Simulation summary

Calculations on a neutral S interstitial in ordered CdS0.25Se0.75 (space group Pm) (32 atoms per supercell, pure elements as reference) with mBEEF (remark: doubtful: it includes the strain energy of another functional's geometry) yield a formation energy E_f of 1.66 eV.
Calculations on Sc2Zn(100) surface (space group I4/mmm) (6.5 Å thick) with HISS yield an electronic density of states near the Fermi level (within about 0.2 eV) of 0.830 states/eV per atom.
With r²SCAN, we obtain for a neutral Cu vacancy in SrCuTiH6 (space group F-43m) (36-atom cell) an electronic density of states near the Fermi level (within about 0.4 eV) of 0.516 states/eV per atom, a degree of spin polarisation around E_F of 81.15 %, a total spin magnetic moment of the cell of 2.919 Bohr magnetons and a highest spin magnetic moment among all atomic sites of 0.598 Bohr magnetons.
With HSE, we obtain for P substituting for Te in Zr6AlTe2 (space group P31m) (1 out of 6) a substitutional energy of -1.06 eV.
Calculations on ZrTaW2C4(001) surface (space group P2_1/m) (9.0 Å thick) with HSE yield a calculated bandgap of 0.00 eV.
Calculations on KNa2P (space group Fm-3m) with GGA-PBEsol yield a minimum optical phonon frequency ω_min at the Γ point (imaginary modes negative) of 126.7 cm⁻¹ and a birefringence Δn (n_e − n_o) of 0.000.
Calculations on a neutral vacancy on the Hf sublattice (site 3 of 3) in Hf3ZrC2N2 (space group R3m) (32 atoms per supercell, pure elements as reference) with BLYP (remark: doubtful: it includes the strain energy of another functional's geometry) yield a formation energy E_f of 4.44 eV.
With r²SCAN, we obtain for Sb substituting for Y in 2H-YCuO2 (space group P63/mmc) (1 in 8) an a of 3.537 angstrom, a c of 11.36 angstrom, a ⟨d_NN⟩ (dopant site, 6-fold coordination) of 2.316 angstrom and a volumetric strain based on volume per atom of 0.480 %.
With DFT-LDA, we obtain for Hf4NiAl(101) surface (space group P4/mcc) (4.1 Å thick) a work function φ of 3.55 eV.
Calculations on Sc4C2SSe(11-20) surface (space group P-6m2) (5.2 Å thick) with HSE yield a calculated bandgap of 1.20 eV.
With rVV10, we obtain for rhombohedral bismuth triiodide a bulk modulus K of 14 GPa. When BiI3 (R-3) is measured, the bulk modulus is 11.7 GPa (trigonal BiI3-type (hR24), high-pressure powder XRD).
With r2SCAN+rVV10, we obtain for a neutral Cr antisite on the Nb site (site 3 of 3) in Nb5Cr (space group Cmmm) (supercell size: 24 atoms, chemical potential limit: Cr-rich) (remark: doubtful: it includes the strain energy of another functional's geometry) a formation energy E_f of 0.79 eV.
Calculations on a neutral Se vacancy (next to 2 V) in CsVSe3 (space group C2221) (40-atom cell, from the pure elements) with SevenNet-l3i5 (machine-learned potential) yield a formation energy E_f of -0.19 eV.
Calculations on Mg6In2Ga (space group Immm) with DFT-LDA (remark: doubtful: it includes the strain energy of another functional's geometry) yield a formation energy per atom of -0.11 eV per atom.
Calculations on IrCu8 (space group I4/mmm) with r²SCAN yield an a of 7.635 angstrom, a c of 3.662 angstrom, a ρ of 10.90 g/cm³, an avg. NN distance r_NN of 2.517 angstrom and a minimum nearest-neighbour distance of 2.497 angstrom.
With DFT-LDA, we obtain for a two-dimensional crystal of YFeF6 (space group C2/m) (1 monolayer) a magnetic moment per atom of 0.62 μB per atom.